## Bi4 Ge1 Te7 (P3̄m1, no. 164)
rev-vdW-DF2 results
a: 4.390 angstrom
lattice parameter c: 23.95 angstrom
density: 7.487 g/cm³
average nearest-neighbor distance: 3.081 angstrom
lab value: a = 4.36, c = 23.92 Å (powder XRD), density 7.638 g/cm³ (trigonal, from X-ray cell)

## C1 Hf3 N4 Nb2 (R3̄m, no. 166)
r2SCAN meta-GGA results
remark: doubtful: it includes the strain energy of another functional's geometry
ΔH_f: -1.50 eV atom⁻¹